Q: What does r2SCAN+rVV10 give for the (0 1 0) facet of orthorhombic YBeBi (Cmcm)?
A: The WF is 4.7 eV.

Q: What does r²SCAN give for the (203) surface of Mg2In7 (C2/m)?
A: The WF is 4.1 eV.

Q: What does r2SCAN+rVV10 give for the (0 0 1) facet of tetragonal Sc5Sb4S (I4/m)?
A: The WF is 4.0 eV.

Q: What does r²SCAN give for the (0 0 1) facet of orthorhombic La2NiN3 (Immm)?
A: The WF is 2.6 eV.

Task: estimate the r²SCAN result for the (1 0 2) facet of tetragonal HfAu (P4/mmm).
Answer: WF 4.1 eV

Q: What does r²SCAN give for the (11-24) surface of TaVB4 (P6/mmm)?
A: The WF is 4.5 eV.

Task: estimate the r²SCAN result for the (1 0 0) facet of cubic barium hexaboride (BaB6) (Pm-3m).
Answer: WF 2.4 eV
In the lab, it shows a work function of 3.4 eV ((100) face, 300 K, field-emission retarding potential).

Q: What does r²SCAN give for the (001) surface of LuRu2Si2 (I4/mmm)?
A: The WF is 2.7 eV.

Q: What does r²SCAN give for the (1 0 0) facet of monoclinic Zr4C2O (C2/m)?
A: The WF is 4.4 eV.

Q: What does r²SCAN give for the (10-1) surface of Hf3CoGe3 (C2/m) (no spin)?
A: The WF is 3.8 eV.

Task: estimate the r2SCAN+rVV10 result for the (1 0 1) facet of tetragonal RbPb2Sn2 (I4/mmm).
Answer: WF 3.0 eV

Q: What does r²SCAN give for the (311) surface of Na2Pd6P (Fm-3m)?
A: The WF is 4.0 eV.

Task: estimate the r²SCAN result for the (11-6) surface of Mn4Fe2Ga3 (C2/m).
Answer: WF 4.5 eV

Task: estimate the r²SCAN result for the (1 1 4) facet of tetragonal MnPd2Ag (I4/mmm).
Answer: WF 4.4 eV

Q: What does r²SCAN give for the (1 0 0) facet of C15 Laves phase BaPt2?
A: The WF is 2.8 eV.

Q: What does r²SCAN give for the (1 1 1) facet of cubic PaPt2Al (Fm-3m)?
A: The WF is 4.2 eV.